Crystal  Space group  Functional  Remark  Volume per atom [Å³ per atom]  experiment
VPd2Al  Fm-3m  SevenNet-0 (machine-learned potential)  not the ground state  14.9  -
TiAg  Pmma  DFT-r2SCAN  -  17.1  TiAg (P4/mmm): volume 17.17 Å³/atom (diffraction)
Cd3AsBr3  Pm  DFT-PBEsol  -  33.7  -
Ti2NbIn  Cmmm  DFT-r2SCAN  -  18.3  -